Relaxed structures from a DFT study of P on Ga's site in GaSb (F-43m)

They can include metastable forms and reference structures, such as a clean host or a free molecule. Learned potentials proposed many of the starting structures, and made any amorphous part.

A periodic cell (Ga26PSb27, charge -4), relaxed in HSE06 with forces of up to 0.13 eV/Å left:
54
Lattice="9.157 0 -9.157 0 9.157 -9.157 9.157 9.157 0" pbc="T T T"
Sb 10.286 10.236 -17.125
Sb 13.476 13.484 -16.851
Sb 16.289 16.488 -16.385
Ga 12.102 9.248 -15.388
Ga 9.249 12.053 -15.444
Ga 15.211 12.214 -15.261
Ga 9.08 6.069 -15.141
Sb 10.676 13.692 -13.86
Sb 13.903 16.739 -13.947
Sb 10.666 7.668 -13.74
Sb 13.735 10.613 -13.734
Sb 7.632 10.884 -13.688
Sb 16.83 13.568 -13.633
Ga 12.427 18.262 -12.412
Ga 9.128 9.23 -12.256
Ga 12.241 12.248 -12.269
Ga 15.308 15.231 -12.261
Ga 15.375 9.237 -12.095
Ga 6.427 12.561 -11.855
Sb 4.604 10.781 -10.802
Sb 10.819 17.08 -10.776
Sb 10.656 4.516 -10.704
Sb 7.625 7.669 -10.712
Sb 13.651 7.697 -10.697
Sb 10.623 10.814 -10.704
Sb 13.78 13.743 -10.706
Sb 17.075 10.308 -10.321
Sb 7.935 14.461 -10.322
Ga 3.062 6.245 -9.306
Ga 15.389 12.129 -9.315
Ga 9.14 6.082 -9.19
Ga 6.055 9.226 -9.215
Ga 12.151 9.256 -9.175
Ga 2.813 11.883 -9.186
Ga 9.127 12.392 -9.151
Ga 14.904 6.034 -9.069
P 8.834 16.634 -9.081
Sb 10.659 7.663 -7.668
Sb 7.623 10.754 -7.689
Sb 13.683 10.847 -7.69
Sb 10.679 13.952 -7.658
Sb 7.624 4.557 -7.646
Sb 4.597 7.669 -7.644
Ga 12.205 6.072 -6.183
Ga 6.112 0.28 -6.119
Ga 3.016 3.238 -6.128
Ga 6.111 6.132 -6.102
Ga 9.166 9.247 -6.128
Sb 7.66 7.689 -4.604
Sb 10.751 10.734 -4.595
Sb 4.665 4.58 -4.507
Ga 9.408 6.282 -3.153
Ga 3.027 6.088 -3.077
Ga 9.082 11.967 -2.901

A periodic cell (Ga26PSb27, charge -3, net moment 1 μB), relaxed in HSE06:
54
Lattice="9.157 0 -9.157 0 9.157 -9.157 9.157 9.157 0" pbc="T T T"
Ga 12.022 12.041 -18.263
Ga 15.145 15.22 -18.192
Sb 10.367 10.33 -17.101
Sb 13.597 13.61 -16.802
Sb 16.655 16.785 -16.663
Ga 9.225 12.059 -15.44
Ga 12.141 9.34 -15.336
Ga 9.115 6.162 -15.205
Ga 15.222 12.227 -15.217
Sb 10.679 13.632 -13.855
Sb 7.626 10.751 -13.754
Sb 13.731 16.806 -13.764
Sb 10.717 7.696 -13.743
Sb 13.811 10.615 -13.661
Sb 16.8 13.729 -13.696
Ga 9.301 15.245 -12.297
Ga 6.11 6.129 -12.21
Ga 12.225 6.174 -12.174
Ga 9.152 9.199 -12.234
Ga 12.26 12.227 -12.248
Ga 18.213 12.153 -12.095
Ga 6.193 12.304 -12.12
Ga 15.458 9.248 -12.011
Sb 10.798 16.829 -10.766
Sb 10.696 4.58 -10.694
Sb 7.641 7.668 -10.675
Sb 4.562 10.743 -10.697
Sb 10.676 10.747 -10.695
Sb 13.774 13.739 -10.672
Sb 13.769 7.679 -10.634
Sb 7.689 13.935 -10.628
Sb 17.122 10.48 -10.336
P 8.503 16.708 -9.786
Ga 15.373 12.165 -9.257
Ga 9.163 6.094 -9.152
Ga 3.105 6.165 -9.194
Ga 6.082 9.198 -9.163
Ga 12.207 9.213 -9.156
Ga 9.146 12.285 -9.167
Sb 13.706 10.816 -7.659
Sb 10.648 13.877 -7.664
Sb 7.626 4.584 -7.612
Sb 4.579 7.692 -7.593
Sb 10.676 7.669 -7.635
Sb 7.621 10.745 -7.637
Ga 6.004 0.104 -6.086
Ga 3.025 3.2 -6.127
Ga 12.197 6.079 -6.125
Ga 6.147 6.175 -6.079
Ga 9.159 9.214 -6.1
Sb 10.663 10.808 -4.598
Sb 4.612 4.641 -4.543
Sb 7.687 7.677 -4.534
Ga 3.084 0.079 -3.158

A periodic cell (Ga26PSb27, charge -2, net moment 2 μB), relaxed in HSE06:
54
Lattice="9.157 0 -9.157 0 9.157 -9.157 9.157 9.157 0" pbc="T T T"
Ga 12.057 12.077 -18.243
Ga 15.182 15.22 -18.242
Sb 10.376 10.4 -17.092
Sb 13.642 13.639 -16.805
Sb 16.646 16.777 -16.69
Ga 12.119 9.329 -15.357
Ga 9.24 12.093 -15.407
Ga 12.214 15.231 -15.263
Ga 9.135 6.15 -15.233
Ga 15.236 12.224 -15.229
Sb 10.709 7.694 -13.757
Sb 10.672 13.66 -13.815
Sb 13.767 10.647 -13.704
Sb 7.651 10.749 -13.737
Sb 16.808 13.725 -13.708
Sb 13.749 16.788 -13.739
Ga 9.247 15.244 -12.261
Ga 6.124 6.106 -12.195
Ga 12.216 6.173 -12.187
Ga 9.159 9.182 -12.219
Ga 12.244 12.227 -12.237
Ga 6.146 12.273 -12.168
Ga 9.138 3.015 -12.147
Ga 15.394 9.285 -12.073
Sb 10.777 16.812 -10.781
Sb 10.712 4.585 -10.682
Sb 7.647 7.651 -10.67
Sb 13.777 7.675 -10.661
Sb 4.582 10.742 -10.667
Sb 10.693 10.72 -10.685
Sb 13.762 13.733 -10.666
Sb 7.659 13.831 -10.656
Sb 17.053 10.566 -10.406
Ga 6.162 3.027 -9.176
Ga 3.081 6.152 -9.176
Ga 6.101 9.18 -9.153
Ga 12.213 9.172 -9.15
Ga 9.153 12.24 -9.16
Ga 9.163 6.083 -9.15
Sb 10.663 13.821 -7.651
Sb 7.633 4.587 -7.597
Sb 10.688 7.637 -7.625
Sb 4.565 7.691 -7.601
Sb 7.633 10.717 -7.619
Sb 13.706 10.755 -7.629
Ga 3.043 3.153 -6.108
Ga 6.135 6.176 -6.088
Ga 9.168 9.173 -6.094
Ga 6.046 0.088 -6.049
Sb 4.6 4.643 -4.557
Sb 10.694 10.745 -4.596
Sb 7.66 7.677 -4.525
Ga 3.12 0.067 -3.111
P 8.428 7.948 -0.701

A periodic cell (Ga26PSb27, charge -2), relaxed in HSE06:
54
Lattice="9.157 0 -9.157 0 9.157 -9.157 9.157 9.157 0" pbc="T T T"
Ga 15.147 15.176 -18.251
Sb 10.389 10.409 -17.078
Sb 13.622 13.644 -16.773
Sb 16.734 16.694 -16.709
Ga 12.143 9.369 -15.328
Ga 9.193 6.127 -15.186
Ga 15.241 12.238 -15.21
Sb 7.638 10.733 -13.766
Sb 10.7 13.646 -13.845
Sb 13.714 16.86 -13.755
Sb 10.738 7.709 -13.737
Sb 13.808 10.644 -13.663
Sb 16.788 13.772 -13.698
Ga 9.219 15.175 -12.321
Ga 6.093 6.176 -12.219
Ga 12.244 6.185 -12.174
Ga 9.158 9.196 -12.231
Ga 6.115 12.232 -12.192
Ga 12.261 12.234 -12.229
Ga 9.062 3.073 -12.102
Ga 15.452 9.28 -12.022
Sb 10.7 4.623 -10.682
Sb 7.635 7.685 -10.677
Sb 4.544 10.731 -10.672
Sb 10.687 10.738 -10.697
Sb 7.625 13.791 -10.687
Sb 13.775 13.767 -10.681
Sb 10.764 16.694 -10.733
Sb 13.787 7.692 -10.637
Sb 17.092 10.584 -10.381
P 8.479 16.584 -9.838
Ga 6.213 3.066 -9.251
Ga 9.161 6.132 -9.15
Ga 6.081 9.196 -9.152
Ga 12.218 9.211 -9.155
Ga 9.146 12.254 -9.168
Ga 12.041 2.947 -9.096
Ga 3.129 6.121 -9.122
Sb 13.735 10.798 -7.674
Sb 7.631 4.619 -7.612
Sb 4.576 7.706 -7.574
Sb 10.683 7.687 -7.631
Sb 7.615 10.739 -7.627
Sb 10.667 13.803 -7.647
Ga 9.216 2.949 -6.267
Ga 6.063 0.09 -6.133
Ga 3.042 3.134 -6.114
Ga 12.201 6.118 -6.112
Ga 6.14 6.182 -6.068
Ga 9.158 9.211 -6.097
Sb 4.59 4.637 -4.564
Sb 10.637 10.8 -4.578
Sb 7.678 7.689 -4.528
Ga 3.022 0.092 -3.093

A periodic cell (Ga26PSb27, charge +2), relaxed in DD-RSH-CAM:
54
Lattice="9.157 0 -9.157 0 9.157 -9.157 9.157 9.157 0" pbc="T T T"
Sb 10.673 10.672 -16.788
Sb 13.748 13.752 -16.771
Sb 16.814 16.808 -16.815
Sb 10.684 7.632 -13.705
Sb 7.637 10.68 -13.712
Sb 13.739 10.711 -13.732
Sb 10.702 13.752 -13.724
Sb 16.772 13.751 -13.743
Sb 13.736 16.796 -13.735
Ga 6.106 6.12 -12.205
Ga 9.158 9.155 -12.189
Ga 12.201 12.205 -12.194
Sb 10.676 4.6 -10.675
Sb 7.629 7.635 -10.681
Sb 13.709 7.63 -10.688
Sb 4.594 10.68 -10.667
Sb 10.683 10.684 -10.682
Sb 16.798 10.667 -10.68
Sb 7.63 13.705 -10.685
Sb 13.727 13.75 -10.696
Sb 10.656 16.808 -10.657
P 9.16 0.019 -9.153
Ga 9.157 6.125 -9.156
Ga 6.121 9.155 -9.15
Ga 12.194 9.152 -9.161
Ga 9.158 12.192 -9.156
Ga 6.097 3.064 -9.111
Ga 3.061 6.095 -9.094
Sb 7.636 4.6 -7.638
Sb 4.602 7.634 -7.626
Sb 10.685 7.633 -7.631
Sb 7.633 10.684 -7.63
Sb 13.718 10.678 -7.645
Sb 10.683 13.708 -7.63
Ga 6.102 0.053 -6.101
Ga 3.063 3.043 -6.101
Ga 9.102 3.071 -6.085
Ga 0.061 6.095 -6.095
Ga 6.094 6.082 -6.099
Ga 12.21 6.12 -6.105
Ga 3.068 9.096 -6.082
Ga 9.157 9.152 -6.121
Ga 6.118 12.206 -6.114
Sb 4.577 4.566 -4.579
Sb 7.628 7.628 -4.61
Sb 10.676 10.679 -4.6
Ga 3.058 0.053 -3.054
Ga 6.092 3.043 -3.056
Ga 0.054 3.067 -3.067
Ga 3.059 6.082 -3.059
Ga 9.096 6.094 -3.06
Ga 6.09 9.091 -3.071
Ga 6.098 6.093 -0.063
Ga 3.062 3.068 -0.043

A periodic cell (Ga26PSb27, charge +1, net moment 1 μB), relaxed in DD-RSH-CAM:
54
Lattice="9.157 0 -9.157 0 9.157 -9.157 9.157 9.157 0" pbc="T T T"
Sb 10.636 10.656 -16.834
Sb 13.722 13.725 -16.783
Sb 16.743 16.811 -16.73
Sb 10.676 7.628 -13.721
Sb 7.627 10.686 -13.714
Sb 13.732 10.683 -13.738
Sb 10.688 13.725 -13.747
Sb 16.78 13.729 -13.725
Sb 13.737 16.771 -13.734
Ga 6.114 6.108 -12.199
Ga 9.16 9.159 -12.198
Ga 12.209 12.206 -12.208
Sb 10.683 4.603 -10.684
Sb 7.632 7.638 -10.68
Sb 13.728 7.632 -10.675
Sb 4.599 10.686 -10.685
Sb 10.684 10.691 -10.682
Sb 7.641 13.749 -10.673
Sb 13.746 13.728 -10.69
Sb 10.744 16.811 -10.724
Sb 16.82 10.682 -10.649
Ga 9.158 6.119 -9.155
Ga 6.114 9.159 -9.152
Ga 12.201 9.158 -9.159
Ga 9.157 12.206 -9.156
P 9.145 18.272 -9.167
Ga 6.103 3.055 -9.114
Ga 3.066 6.098 -9.143
Sb 7.629 4.603 -7.63
Sb 4.591 7.629 -7.635
Sb 10.684 7.637 -7.629
Sb 7.631 10.691 -7.629
Sb 13.717 10.685 -7.629
Sb 10.675 13.745 -7.638
Ga 6.07 0.037 -6.068
Ga 9.111 3.047 -6.107
Ga 3.046 3.065 -6.11
Ga 0.012 6.1 -6.092
Ga 6.099 6.102 -6.092
Ga 12.204 6.104 -6.109
Ga 3.042 9.115 -6.112
Ga 9.155 9.158 -6.113
Ga 6.105 12.206 -6.105
Sb 4.578 4.574 -4.578
Sb 7.64 7.631 -4.585
Sb 10.685 10.684 -4.596
Ga 3.089 0.036 -3.085
Ga 0.043 3.055 -3.054
Ga 3.064 6.102 -3.057
Ga 9.153 6.105 -3.056
Ga 6.112 3.07 -3.043
Ga 6.113 9.123 -3.045
Ga 3.047 3.047 -0.044
Ga 6.099 6.104 -0.005

A periodic cell (Ga26PSb27), relaxed in DD-RSH-CAM with forces of up to 0.10 eV/Å left:
54
Lattice="9.157 0 -9.157 0 9.157 -9.157 9.157 9.157 0" pbc="T T T"
Ga 15.255 15.278 -18.247
Sb 10.581 10.603 -16.897
Sb 13.692 13.683 -16.802
Sb 16.664 16.832 -16.625
Ga 15.243 12.203 -15.253
Ga 18.266 15.265 -15.241
Sb 13.719 10.648 -13.75
Sb 10.666 13.685 -13.773
Sb 10.664 7.622 -13.73
Sb 7.609 10.697 -13.702
Sb 16.786 13.695 -13.706
Sb 13.736 16.716 -13.736
Ga 6.129 6.086 -12.187
Ga 12.227 6.133 -12.205
Ga 9.159 9.169 -12.204
Ga 15.292 9.159 -12.175
Ga 12.218 12.205 -12.226
Ga 9.226 15.284 -12.208
Sb 10.856 16.83 -10.796
Sb 10.689 4.606 -10.689
Sb 7.635 7.641 -10.68
Sb 13.749 7.638 -10.653
Sb 4.619 10.698 -10.709
Sb 10.686 10.699 -10.682
Sb 13.77 13.694 -10.685
Sb 16.849 10.691 -10.611
Sb 7.664 13.808 -10.65
Ga 9.159 6.117 -9.153
Ga 6.112 9.169 -9.155
Ga 12.205 9.168 -9.154
Ga 9.158 12.223 -9.156
Ga 12.237 15.26 -9.202
P 9.109 18.149 -9.203
Ga 6.11 3.042 -9.108
Sb 10.66 13.795 -7.654
Sb 7.626 4.606 -7.622
Sb 4.588 7.622 -7.649
Sb 10.686 7.639 -7.625
Sb 7.632 10.699 -7.627
Sb 13.701 10.701 -7.605
Ga 9.109 3.006 -6.142
Ga 3.027 3.118 -6.121
Ga 6.111 6.132 -6.084
Ga 12.189 6.071 -6.122
Ga 3.01 9.12 -6.15
Ga 9.158 9.169 -6.105
Ga 6.008 0.037 -6.009
Sb 4.583 4.598 -4.574
Sb 7.659 7.638 -4.559
Sb 10.704 10.698 -4.603
Ga 3.149 0.035 -3.146
Ga 0.039 3.04 -3.04
Ga 6.14 3.126 -3.022
Ga 3.019 3.006 -0.056

A periodic cell (Ga26PSb27, charge -1, net moment 1 μB), relaxed in DD-RSH-CAM with forces of up to 0.11 eV/Å left:
54
Lattice="9.157 0 -9.157 0 9.157 -9.157 9.157 9.157 0" pbc="T T T"
Ga 15.203 15.228 -18.266
Ga 12.086 12.1 -18.225
Sb 10.374 10.44 -17.097
Sb 13.663 13.674 -16.796
Sb 16.716 16.78 -16.734
Ga 12.089 9.31 -15.382
Ga 9.248 12.105 -15.383
Ga 12.22 15.247 -15.251
Ga 9.17 6.126 -15.225
Ga 15.244 12.228 -15.243
Sb 10.71 7.692 -13.751
Sb 13.714 10.675 -13.756
Sb 10.676 13.679 -13.802
Sb 7.656 10.744 -13.736
Sb 16.805 13.709 -13.691
Sb 13.76 16.772 -13.712
Ga 9.209 15.234 -12.261
Ga 6.139 6.102 -12.175
Ga 12.228 6.176 -12.19
Ga 9.157 9.179 -12.217
Ga 15.319 9.294 -12.151
Ga 12.229 12.229 -12.227
Ga 6.129 12.254 -12.184
Sb 10.738 4.607 -10.658
Sb 7.649 7.657 -10.665
Sb 13.785 7.687 -10.665
Sb 4.579 10.742 -10.657
Sb 10.693 10.71 -10.687
Sb 13.781 13.709 -10.666
Sb 7.652 13.793 -10.662
Sb 10.741 16.785 -10.743
Sb 16.974 10.605 -10.491
Ga 6.099 9.178 -9.156
Ga 12.205 9.164 -9.154
Ga 9.156 12.223 -9.158
Ga 6.149 3.031 -9.082
Ga 3.092 6.123 -9.142
Ga 9.162 6.098 -9.149
Sb 7.652 4.606 -7.574
Sb 10.692 7.633 -7.62
Sb 4.565 7.691 -7.602
Sb 7.629 10.708 -7.62
Sb 13.706 10.704 -7.604
Sb 10.679 13.77 -7.635
Ga 3.066 3.12 -6.088
Ga 6.123 6.176 -6.082
Ga 9.161 9.164 -6.105
Ga 6.083 0.051 -6.048
Sb 4.599 4.637 -4.556
Sb 10.71 10.704 -4.601
Sb 7.65 7.687 -4.526
Ga 3.11 0.049 -3.072
Ga 0.073 3.031 -3.002
P 8.335 8.132 -0.818

A periodic cell (Ga26PSb27, charge -4), relaxed in DD-RSH-CAM:
54
Lattice="9.157 0 -9.157 0 9.157 -9.157 9.157 9.157 0" pbc="T T T"
Sb 10.274 10.212 -17.126
Sb 13.473 13.471 -16.863
Sb 16.281 16.526 -16.381
Ga 9.258 12.05 -15.453
Ga 12.1 9.252 -15.388
Ga 15.207 12.215 -15.252
Ga 9.061 6.081 -15.135
Sb 13.924 16.729 -13.963
Sb 10.672 13.688 -13.863
Sb 10.666 7.675 -13.74
Sb 13.742 10.595 -13.727
Sb 7.638 10.912 -13.673
Sb 16.851 13.546 -13.622
Ga 12.444 18.262 -12.43
Ga 12.249 12.248 -12.271
Ga 15.316 15.214 -12.258
Ga 9.13 9.236 -12.25
Ga 15.387 9.24 -12.075
Ga 6.42 12.568 -11.851
Sb 4.61 10.786 -10.807
Sb 10.819 17.102 -10.787
Sb 10.648 4.492 -10.714
Sb 7.628 7.664 -10.711
Sb 13.646 7.698 -10.703
Sb 10.621 10.827 -10.703
Sb 13.79 13.732 -10.689
Sb 7.91 14.457 -10.355
Sb 17.11 10.229 -10.264
Ga 15.406 12.089 -9.329
Ga 12.221 15.411 -9.322
Ga 9.139 6.064 -9.192
Ga 6.064 9.231 -9.214
Ga 12.148 9.259 -9.177
Ga 2.802 11.865 -9.188
Ga 9.125 12.412 -9.159
Ga 14.905 6.045 -9.061
P 8.855 16.657 -9.074
Sb 10.649 7.662 -7.673
Sb 7.623 10.771 -7.692
Sb 13.667 10.873 -7.696
Sb 10.666 13.989 -7.667
Sb 7.614 4.542 -7.648
Sb 4.595 7.676 -7.646
Ga 12.203 6.069 -6.193
Ga 6.099 0.324 -6.107
Ga 2.994 3.259 -6.136
Ga 6.114 6.133 -6.104
Ga 9.164 9.256 -6.134
Sb 7.658 7.697 -4.603
Sb 10.756 10.736 -4.592
Sb 4.665 4.579 -4.503
Ga 9.414 6.289 -3.159
Ga 3.016 6.085 -3.073
Ga 9.071 11.909 -2.874

A periodic cell (Ga26PSb27, charge -3, net moment 1 μB), relaxed in DD-RSH-CAM:
54
Lattice="9.157 0 -9.157 0 9.157 -9.157 9.157 9.157 0" pbc="T T T"
Ga 12.014 12.028 -18.268
Ga 15.143 15.219 -18.19
Sb 10.348 10.307 -17.121
Sb 13.589 13.601 -16.805
Sb 16.652 16.793 -16.656
Ga 9.222 12.046 -15.447
Ga 12.138 9.345 -15.341
Ga 9.116 6.166 -15.199
Ga 15.222 12.231 -15.217
Sb 10.677 13.625 -13.862
Sb 13.734 16.806 -13.766
Sb 10.724 7.695 -13.737
Sb 13.813 10.615 -13.659
Sb 7.623 10.753 -13.745
Sb 16.801 13.728 -13.691
Ga 9.304 15.248 -12.295
Ga 6.11 6.132 -12.21
Ga 12.23 6.169 -12.171
Ga 9.151 9.197 -12.233
Ga 12.261 12.231 -12.248
Ga 18.208 12.147 -12.086
Ga 6.194 12.31 -12.118
Ga 15.461 9.246 -12.007
Sb 10.803 16.842 -10.765
Sb 10.692 4.581 -10.691
Sb 7.641 7.667 -10.676
Sb 4.571 10.743 -10.699
Sb 10.676 10.749 -10.699
Sb 13.777 13.74 -10.672
Sb 13.767 7.681 -10.629
Sb 7.691 13.932 -10.627
Sb 17.135 10.459 -10.32
P 8.507 16.7 -9.779
Ga 15.381 12.162 -9.264
Ga 9.163 6.098 -9.151
Ga 3.11 6.17 -9.194
Ga 6.084 9.195 -9.163
Ga 12.202 9.215 -9.155
Ga 9.145 12.28 -9.167
Sb 13.699 10.824 -7.665
Sb 10.64 13.886 -7.672
Sb 7.628 4.583 -7.615
Sb 4.586 7.691 -7.587
Sb 10.679 7.669 -7.633
Sb 7.617 10.746 -7.637
Ga 5.997 0.118 -6.084
Ga 3.019 3.21 -6.132
Ga 12.198 6.08 -6.124
Ga 6.152 6.171 -6.075
Ga 9.16 9.216 -6.104
Sb 10.659 10.814 -4.603
Sb 4.612 4.638 -4.544
Sb 7.692 7.68 -4.534
Ga 3.088 0.089 -3.166

A periodic cell (Ga26PSb27, charge -2, net moment 2 μB), relaxed in DD-RSH-CAM:
54
Lattice="9.157 0 -9.157 0 9.157 -9.157 9.157 9.157 0" pbc="T T T"
Ga 12.05 12.065 -18.246
Ga 15.179 15.217 -18.24
Sb 10.355 10.378 -17.113
Sb 13.632 13.632 -16.804
Sb 16.645 16.782 -16.687
Ga 12.114 9.335 -15.363
Ga 9.239 12.081 -15.413
Ga 12.216 15.235 -15.262
Ga 9.136 6.153 -15.229
Ga 15.237 12.227 -15.23
Sb 10.714 7.694 -13.753
Sb 10.673 13.654 -13.824
Sb 13.766 10.649 -13.705
Sb 7.649 10.752 -13.729
Sb 16.809 13.725 -13.705
Sb 13.752 16.788 -13.738
Ga 9.249 15.242 -12.263
Ga 6.126 6.109 -12.194
Ga 12.221 6.172 -12.184
Ga 9.158 9.18 -12.218
Ga 12.244 12.229 -12.235
Ga 6.147 12.281 -12.167
Ga 9.135 3.013 -12.139
Ga 15.396 9.287 -12.072
Sb 10.778 16.818 -10.78
Sb 10.713 4.585 -10.681
Sb 7.648 7.651 -10.669
Sb 13.778 7.679 -10.657
Sb 4.59 10.745 -10.67
Sb 10.693 10.719 -10.687
Sb 13.765 13.735 -10.666
Sb 7.664 13.833 -10.653
Sb 17.063 10.553 -10.394
Ga 6.169 3.027 -9.18
Ga 9.163 6.085 -9.151
Ga 3.085 6.155 -9.174
Ga 6.101 9.179 -9.154
Ga 9.153 12.237 -9.159
Ga 12.21 9.173 -9.149
Sb 10.657 13.826 -7.656
Sb 7.635 4.588 -7.596
Sb 10.688 7.636 -7.626
Sb 4.57 7.691 -7.596
Sb 7.631 10.716 -7.618
Sb 13.704 10.758 -7.634
Ga 3.039 3.157 -6.113
Ga 6.137 6.175 -6.083
Ga 9.17 9.174 -6.097
Ga 6.043 0.096 -6.047
Sb 4.598 4.64 -4.559
Sb 10.69 10.749 -4.598
Sb 7.664 7.681 -4.525
Ga 3.123 0.074 -3.113
P 8.426 7.934 -0.703

A periodic cell (Ga26PSb27, charge -2), relaxed in DD-RSH-CAM:
54
Lattice="9.157 0 -9.157 0 9.157 -9.157 9.157 9.157 0" pbc="T T T"
Ga 12.028 12.086 -18.252
Ga 15.139 15.194 -18.23
Sb 10.363 10.371 -17.104
Sb 13.617 13.63 -16.775
Sb 16.729 16.738 -16.697
Ga 9.221 12.09 -15.436
Ga 12.134 9.37 -15.339
Ga 9.173 6.142 -15.179
Ga 15.24 12.23 -15.207
Sb 7.638 10.743 -13.764
Sb 10.701 13.634 -13.848
Sb 10.734 7.715 -13.735
Sb 13.81 10.628 -13.663
Sb 16.788 13.756 -13.689
Sb 13.716 16.847 -13.75
Ga 9.246 15.196 -12.326
Ga 6.1 6.167 -12.212
Ga 12.24 6.186 -12.174
Ga 9.154 9.2 -12.228
Ga 12.267 12.227 -12.23
Ga 9.066 3.044 -12.092
Ga 15.457 9.266 -12.017
Sb 10.703 4.613 -10.688
Sb 7.64 7.68 -10.673
Sb 4.547 10.742 -10.673
Sb 10.684 10.741 -10.697
Sb 7.645 13.819 -10.669
Sb 13.784 13.753 -10.68
Sb 10.771 16.742 -10.731
Sb 13.783 7.693 -10.635
Sb 17.115 10.531 -10.354
P 8.48 16.518 -9.831
Ga 6.222 3.04 -9.245
Ga 9.162 6.118 -9.151
Ga 6.085 9.199 -9.157
Ga 12.211 9.212 -9.156
Ga 9.152 12.259 -9.162
Ga 3.137 6.138 -9.14
Sb 13.716 10.813 -7.675
Sb 10.653 13.84 -7.66
Sb 7.628 4.611 -7.61
Sb 4.581 7.712 -7.576
Sb 10.68 7.679 -7.634
Sb 7.618 10.741 -7.629
Ga 6.036 0.108 -6.123
Ga 3.029 3.166 -6.128
Ga 12.2 6.111 -6.114
Ga 6.142 6.183 -6.071
Ga 9.159 9.213 -6.102
Sb 4.591 4.644 -4.564
Sb 10.638 10.816 -4.596
Sb 7.683 7.689 -4.531
Ga 3.029 0.109 -3.116
Ga 6.126 3.102 -3.026

A periodic cell (Ga26PSb27, charge -1, net moment 1 μB), relaxed in HSE06:
54
Lattice="9.157 0 -9.157 0 9.157 -9.157 9.157 9.157 0" pbc="T T T"
Ga 15.224 15.254 -18.263
Ga 12.12 12.102 -18.203
Sb 10.419 10.463 -17.053
Sb 13.687 13.691 -16.795
Sb 16.679 16.798 -16.704
Ga 12.096 9.28 -15.378
Ga 9.273 12.107 -15.349
Ga 9.154 6.135 -15.236
Ga 6.081 9.203 -15.178
Ga 15.251 12.224 -15.246
Ga 12.223 15.24 -15.247
Sb 13.69 10.683 -13.781
Sb 10.676 13.699 -13.776
Sb 10.702 7.68 -13.747
Sb 7.658 10.744 -13.724
Sb 16.816 13.705 -13.696
Sb 13.768 16.763 -13.708
Ga 6.144 6.086 -12.174
Ga 12.206 6.143 -12.195
Ga 3.14 9.195 -12.231
Ga 9.157 9.174 -12.211
Ga 15.236 9.213 -12.232
Ga 12.226 12.225 -12.221
Ga 6.135 12.259 -12.179
Ga 9.215 15.266 -12.234
Sb 10.774 16.808 -10.772
Sb 7.65 7.645 -10.665
Sb 13.754 7.658 -10.672
Sb 16.807 10.64 -10.653
Sb 4.592 10.741 -10.657
Sb 10.691 10.707 -10.681
Sb 13.778 13.706 -10.658
Sb 7.655 13.808 -10.66
Sb 10.735 4.582 -10.64
Ga 3.085 6.132 -9.159
Ga 6.105 9.173 -9.156
Ga 12.208 9.165 -9.153
Ga 9.157 12.231 -9.157
Ga 6.145 3.04 -9.075
Ga 9.167 6.096 -9.144
Sb 7.672 4.583 -7.574
Sb 10.697 7.633 -7.615
Sb 4.571 7.678 -7.61
Sb 7.635 10.706 -7.622
Sb 13.72 10.692 -7.597
Sb 10.68 13.779 -7.636
Ga 3.056 3.104 -6.097
Ga 6.12 6.145 -6.101
Ga 9.161 9.166 -6.102
Sb 4.592 4.62 -4.563
Sb 7.644 7.66 -4.553
Sb 10.718 10.688 -4.587
Ga 0.078 3.034 -3.006
P 8.41 8.319 -0.734

A periodic cell (Ga26PSb27, charge -1, net moment 1 μB), relaxed in DD-RSH-CAM:
54
Lattice="9.157 0 -9.157 0 9.157 -9.157 9.157 9.157 0" pbc="T T T"
Ga 15.219 15.254 -18.258
Ga 12.098 12.085 -18.193
Sb 10.373 10.42 -17.099
Sb 13.678 13.685 -16.8
Sb 16.695 16.807 -16.708
Ga 12.08 9.297 -15.394
Ga 9.283 12.091 -15.372
Ga 9.158 6.136 -15.232
Ga 6.085 9.216 -15.177
Ga 15.247 12.228 -15.245
Ga 12.224 15.242 -15.246
Sb 10.71 7.687 -13.753
Sb 13.689 10.679 -13.781
Sb 10.671 13.693 -13.785
Sb 7.67 10.754 -13.727
Sb 16.814 13.703 -13.694
Sb 13.767 16.766 -13.709
Ga 6.144 6.091 -12.173
Ga 12.206 6.146 -12.195
Ga 3.14 9.209 -12.227
Ga 9.16 9.173 -12.213
Ga 15.249 9.231 -12.219
Ga 12.226 12.229 -12.224
Ga 6.139 12.262 -12.175
Ga 9.22 15.265 -12.238
Sb 10.771 16.816 -10.756
Sb 7.655 7.648 -10.66
Sb 13.76 7.661 -10.674
Sb 10.691 10.71 -10.683
Sb 13.78 13.704 -10.659
Sb 7.657 13.814 -10.658
Sb 10.74 4.579 -10.639
Sb 16.848 10.628 -10.612
Sb 4.59 10.751 -10.646
Ga 3.09 6.132 -9.155
Ga 6.103 9.172 -9.153
Ga 12.207 9.164 -9.155
Ga 9.157 12.232 -9.157
Ga 6.151 3.035 -9.078
Ga 9.169 6.091 -9.143
Sb 7.674 4.58 -7.569
Sb 10.696 7.631 -7.616
Sb 4.565 7.685 -7.601
Sb 7.633 10.708 -7.622
Sb 13.714 10.695 -7.599
Sb 10.68 13.781 -7.635
Ga 3.057 3.11 -6.094
Ga 6.121 6.147 -6.1
Ga 9.16 9.164 -6.103
Sb 4.596 4.623 -4.559
Sb 10.715 10.692 -4.591
Sb 7.643 7.663 -4.547
Ga 0.074 3.029 -3
P 8.394 8.274 -0.752
